Computed values

1. MgAgHf2Zr2Pd2 in P4mm, 1 + 1 superlattice: PBEsol atomic volume 19 Å³ per atom
2. monoclinic ordered Hf3Sn0.5Ge0.5N in C2/m, No. 12, 2 + 2 superlattice: PBEsol atomic volume 16 Å³ per atom
3. tetragonal LaRhBC in P4/nmm, No. 129: PBEsol atomic volume 14 Å³ per atom
4. orthorhombic GeSc2S2Te2 in Imm2, No. 44: PBEsol atomic volume 24 Å³ per atom
5. alpha-TiAu: PBEsol atomic volume 16 Å³ per atom; vs lab value: TiAu (Pm-3m): volume = 17.23 Å³/atom (diffraction)
6. LuSe in P63/mmc: PBEsol atomic volume 22 Å³ per atom; vs lab value: LuSe (Fm-3m): volume = 21.67 Å³/atom (diffraction)
7. Sc4As2BiSb in R-3m, 2 + 2 superlattice: PET-OMat-S (machine-learned potential) atomic volume 23 Å³ per atom
8. tetragonal Mn2Mo2Fe in P4/m, No. 83, 1 + 1 superlattice: PBEsol atomic volume 13 Å³ per atom